DFT results

With DFT-PBEsol, we obtain for Ga$_2$PSb in R-3m (remark: without LO-TO splitting) a highest-frequency Γ mode without LO–TO splitting of 191 cm^-1.
Calculations on GaSc$_3$YN$_5$ in R3m (at the lattice parameters of YSc$_3$InN$_5$) with DFT-r2SCAN (remark: without LO-TO splitting) yield a highest-frequency Γ mode without LO–TO splitting of 619 cm^-1.
With PET-OMat-S (machine-learned potential), we obtain for K6SbPTe8 in Amm2 (remark: without LO-TO splitting) a highest-frequency Γ mode without LO–TO splitting of 337 cm^-1.
With MACE-MPA-0 (machine-learned potential), we obtain for GeCSe$_4$ in Cc (remark: without LO-TO splitting) a highest-frequency Γ mode without LO–TO splitting of 477 cm^-1.
With PET-OMAD-S (machine-learned potential), we obtain for HfMoN2 in P-6m2 (-3% biaxial strain in the (0001) plane) (remark: without LO-TO splitting) a highest-frequency Γ mode without LO–TO splitting of 665 cm^-1.
Calculations on GaBAsP in R3m (uniaxial strain ε = -0.75% along [1-100]) with r2SCAN+rVV10 (remark: without LO-TO splitting) yield a highest-frequency Γ mode without LO–TO splitting of 719 cm^-1.
With vdW-DF, we obtain for fluorite-type CoSi2 in Fm-3m (-2% biaxial strain in the (001) plane) (remark: without LO-TO splitting) a highest-frequency Γ mode without LO–TO splitting of 319 cm^-1.
With DFT-PBE, we obtain for Zr3Sn in Fm-3m (on the lattice of Ti3Sn) (remark: without LO-TO splitting) a highest-frequency Γ mode without LO–TO splitting of 236 cm^-1.
Calculations on GaAlNP in P3m1 (-1% uniaxial strain along [11-20]) with MACE-MPA-0+D3(BJ) (machine-learned potential) (remark: without LO-TO splitting) yield a highest-frequency Γ mode without LO–TO splitting of 603 cm^-1.
Calculations on Al$_2$InP$_3$ in P3m1 ((0001) plane strained biaxially by -2.4%) with DFT-PBEsol (remark: without LO-TO splitting) yield a highest-frequency Γ mode without LO–TO splitting of 448 cm^-1.
With DFT-PBE, we obtain for Hg$_4$CdS$_5$ in I-4m2 (remark: without LO-TO splitting) a highest-frequency Γ mode without LO–TO splitting of 257 cm^-1.
In the lab, Si0.5Ge0.5 (diamond-type random alloy, Fd-3m) shows a highest zone-centre phonon of 490 cm⁻¹ (film, 300 K, Raman scattering). With Tersoff (force field), we obtain for SiGe in P-3m1 (+1.2% biaxial strain in the (0001) plane) (remark: without LO-TO splitting) a highest-frequency Γ mode without LO–TO splitting of 509 cm^-1.
Experiment gives NbLiO3 (R-3) a highest zone-centre phonon of 738 cm⁻¹ (powder, Raman scattering). With DFT-PBE, we obtain for ferroelectric NbLiO$_3$ in R3c (remark: without LO-TO splitting) a highest-frequency Γ mode without LO–TO splitting of 858 cm^-1.
With DFT-PBEsol, we obtain for GaIn$_3$Se$_4$ in Cmmm (remark: without LO-TO splitting) a highest-frequency Γ mode without LO–TO splitting of 146 cm^-1.
When unstrained TiO2 (anatase, I41/amd) is measured, the highest zone-centre phonon is 639 cm⁻¹ (powder, Raman). With rigid-ion Morse (force field), we obtain for anatase (TiO$_2$) (uniaxial strain ε = +2% along [001]) (remark: without LO-TO splitting) a highest-frequency Γ mode without LO–TO splitting of 779 cm^-1.
Calculations on InScYN$_3$ in Imm2 (shear strain of +3.6% between the [001] and [100] directions) with DFT-PBEsol (remark: without LO-TO splitting) yield a highest-frequency Γ mode without LO–TO splitting of 547 cm^-1.
With DFT (LDA), we obtain for HgCdTe$_2$ in P3m1 (remark: without LO-TO splitting) a highest-frequency Γ mode without LO–TO splitting of 152 cm^-1.
Calculations on VTaN$_2$ in P-6m2 ((0001) plane strained biaxially by -1%) with DFT-r2SCAN (remark: without LO-TO splitting) yield a highest-frequency Γ mode without LO–TO splitting of 665 cm^-1.
With DFT-PBE, we obtain for MnCaF$_4$ in I4/mcm (+2.4% (001) biaxial strain, out-of-plane dimension fixed) (remark: without LO-TO splitting) a highest-frequency Γ mode without LO–TO splitting of 415 cm^-1.
With GFN1-xTB (tight binding), we obtain for SiSn in P63mc (+1% biaxial strain in the (0001) plane, other dimensions held) (remark: without LO-TO splitting) a highest-frequency Γ mode without LO–TO splitting of 352 cm^-1.
Calculations on half-Heusler BiNiSc ((001) plane strained biaxially by -0.8%) with SevenNet-0 (machine-learned potential) (remark: without LO-TO splitting) yield a highest-frequency Γ mode without LO–TO splitting of 187 cm^-1.
Calculations on B2 NiBe with RPBE (remark: without LO-TO splitting) yield a highest-frequency Γ mode without LO–TO splitting of 472 cm^-1.
With DFT-PBE, we obtain for cubic perovskite CsCdF3 in Pm-3m (remark: without LO-TO splitting) a highest-frequency Γ mode without LO–TO splitting of 334 cm^-1.
Calculations on VCoSi$_2$ in P2$_1$ with MACE-MPA-0 (machine-learned potential) (remark: without LO-TO splitting) yield a highest-frequency Γ mode without LO–TO splitting of 433 cm^-1.